Calculated properties

- chalcopyrite copper aluminum diselenide (I-42d), with r2SCAN cell and atomic positions: GLLB-SC computed VBM–CBM gap 2.54 eV [experiment: band gap 2.61 eV (diffuse reflectance)]
- hcp hafnium (P63/mmc): vdW-DF2 longitudinal elastic wave velocity 3.70 km/s, transverse sound speed cT 2.02 km/s, Debye temperature θD 234 K [experiment: longitudinal speed of sound 3671 m/s (hcp, 293 K), transverse speed of sound 2000 m/s (hcp), Debye temperature 252 K (99.96% purity)]
- strontium metatantalate (Pnma): HSE06 computed direct band gap 4.82 eV [experiment: band gap 4.4 eV (orthorhombic)]
- thallium arsenic selenide (R3m): r²SCAN energy required to separate the solid into free neutral atoms 2.77 eV atom⁻¹
- potassium lead chloride (P21/c): vdW-DF-cx (remark: it relaxed far from the starting structure) V/N 26.9 Å³ per atom [experiment: volume 27.44 Å³/atom (diffraction)]
- lithium trivanadate (P21/m): vdW-DF-cx ΔEf -2.40 eV atom⁻¹
- TiFe (Pm-3m): r2SCAN+D4 Ti spin moment 0.00 μ_B, Fe spin moment 0.00 μ_B
- thenardite-type cadmium orthosilicate: r2SCANh lattice parameter a 6.005 Å, cell parameter along the b axis 9.799 Å, c lattice constant 11.830 Å [experiment: a = 6.011 Å (single crystal, single-crystal X-ray diffraction, on the paper's own axes)]
- willemite (zinc silicate): r²SCAN lattice parameter a 13.939 Å, c lattice constant 9.285 Å [experiment: a = 13.94, c = 9.3 Å (willemite, 298 K)]
- SmK3As2S8 (C2/c): r2SCANh (remark: 4f levels left out) computed VBM–CBM gap 2.79 eV [experiment: band gap 2.2 eV (UV/vis/NIR spectroscopy)]
- Cs2AgInCl6 double perovskite (Fm-3m): MS2 V/N 29.1 Å³ per atom [experiment: volume 28.68 Å³/atom (213 K, diffraction)]
- alpha-Li2IrO3 (C2/m): LAK (remark: without LO-TO splitting) highest-frequency Γ mode without LO–TO splitting 607 1/cm [experiment: highest zone-centre phonon 640 cm⁻¹ (powder, micro-Raman)]
- smithsonite (ZnCO3) (R-3c): revPBE computed direct band gap 4.46 eV
- zircon-type cerium vanadate: LDA lattice parameter a 7.188 Å, c lattice constant 6.347 Å [experiment: a = 7.354, c = 6.488 Å (wakefieldite, zircon type, natural mineral with small Pb content)]
- Ga4SnSe7 (gallium tin selenide) (Pc): LAK lattice parameter a 7.774 Å, cell parameter along the b axis 6.829 Å, c lattice constant 13.365 Å, β 106.13 degrees [experiment: a = 7.577, b = 6.666, c = 13.023 Å (293 K, X-ray diffraction, on the paper's own axes)]
- copper hydride (P63mc): r²SCAN bulk elastic modulus 119 GPa [experiment: bulk modulus 72 GPa (wurtzite, powder, equation of state from earlier experiment)]